First-principles data

HSE predicts that Li2Sn(OH)6 (space group P-31m) has a calculated lowest direct bandgap of 5.74 eV.
HSEsol predicts that RbNaPbO$_3$ (space group Cmcm, #63) has a calculated lowest direct bandgap of 2.57 eV, a calculated density of 5.85 g/cc and a ΔE vs. competing phases of 40 meV per atom.
r²SCANh predicts that Ba2VO4 (space group P21/c) has a calculated lowest direct bandgap of 1.84 eV, a calculated density of 5.37 g/cc and a ΔE vs. competing phases of -15 meV per atom.
HSE gives Mg$_4$CdO$_5$ (space group C2/m, #12) a calculated lowest direct bandgap of 4.88 eV.
HSE gives Mg2ZnSeS2 (space group Cmc21) a calculated lowest direct bandgap of 3.81 eV.
HSE predicts that ZnBeTe$_2$ (space group I-42d, #122) has a calculated lowest direct bandgap of 2.87 eV and a calculated energy gap including spin-orbit interaction of 2.50 eV.
HSE predicts that C$_6$H$_6$O$_8$N$_4$ (space group P2$_1$/c, #14) has a calculated lowest direct bandgap of 5.99 eV.
HSE gives Ba2Sr(PO4)2 (space group R-3m) a calculated lowest direct bandgap of 7.20 eV.
HSE gives Li$_2$CeAs$_2$ (space group P-3m1, #164) a calculated lowest direct bandgap of 1.60 eV.
HSE gives NaSbTeO$_6$ (space group Imma, #74) a calculated lowest direct bandgap of 3.06 eV.
HSE predicts that Cu$_4$P$_3$Se$_4$ (space group P-1, #2) has a calculated lowest direct bandgap of 1.91 eV and a calculated energy gap including spin-orbit interaction of 1.68 eV.
HSE predicts that Y6MgSi2Se14 (space group P3) has a calculated lowest direct bandgap of 2.91 eV.
HSE predicts that pyroxene-type BiGaO$_3$ has a calculated lowest direct bandgap of 3.17 eV.
HSE gives stillwellite-type BaBAsO$_5$ a calculated lowest direct bandgap of 5.82 eV.
PBE0 predicts that Mn5O8 (space group C2/m) has a calculated lowest direct bandgap of 3.42 eV and a calculated density of 4.94 g/cc. In experiments on it, the density is 4.85 g/cm³ (monoclinic, 293 K).
HSE gives Mg$_3$BiSb (space group P3m1, #156) a calculated lowest direct bandgap of 0.99 eV and a calculated energy gap including spin-orbit interaction of 0.00 eV.
HSE gives Li$_2$Ni(CO$_3$)$_2$ (space group P2$_1$/c, #14) a calculated lowest direct bandgap of 6.02 eV.
r²SCAN predicts that BeZnSn$_2$As$_4$ (space group I-4, #82) has a calculated lowest direct bandgap of 0.78 eV.
HSE gives Cs$_2$Hg$_3$I$_8$ (space group Cm, #8) a calculated lowest direct bandgap of 2.70 eV.
HSE gives SiI$_2$Br (space group Pnma, #62) a calculated lowest direct bandgap of 4.06 eV.
r²SCAN+U+rVV10 gives SrCuO$_2$ (space group Cmcm, #63) a calculated lowest direct bandgap of 1.84 eV. As measured, it has a band gap of 1.42 eV (single crystal, 300 K, polarized absorption).
HSE predicts that YSc$_5$N$_6$ (space group C2/m, #12) has a calculated lowest direct bandgap of 1.85 eV.
HSE gives SrCaMgP$_2$ (space group Cmc2$_1$, #36) a calculated lowest direct bandgap of 2.09 eV.
HSE predicts that Li2Cu2ZrSe4 (space group I-42m) has a calculated lowest direct bandgap of 3.17 eV and a calculated energy gap including spin-orbit interaction of 2.94 eV.
HSE gives matlockite-type BaBrF (space group P4/nmm, #129) a calculated lowest direct bandgap of 6.09 eV. Experimentally, it has an optical gap of 7.6 eV (excitation spectrum threshold).
HSE gives AlCrSbO₆ (space group P4₂nm) a calculated lowest direct bandgap of 2.25 eV.
HSE gives SrIrF$_6$ (space group R-3, #148) a calculated lowest direct bandgap of 2.20 eV.
HSE predicts that NaV3O7 (space group Pnma) has a calculated lowest direct bandgap of 1.62 eV.
r²SCANh gives Sr$_4$Sn$_3$O$_{10}$ (space group Cmce, #64) a calculated lowest direct bandgap of 4.36 eV and a calculated density of 5.591 g/cc.
HSE gives Ca$_2$Sn$_3$O$_8$ (space group C2/m, #12) a calculated lowest direct bandgap of 4.60 eV and a calculated energy gap including spin-orbit interaction of 4.33 eV.
r²SCAN predicts that TmNiO$_3$ (space group Pnma, #62) (remark: 4f levels left out) has a calculated lowest direct bandgap of 0.36 eV.
HSE gives Na$_2$MgGeO$_4$ (space group Pc, #7) a calculated lowest direct bandgap of 5.26 eV and a calculated energy gap including spin-orbit interaction of 5.16 eV.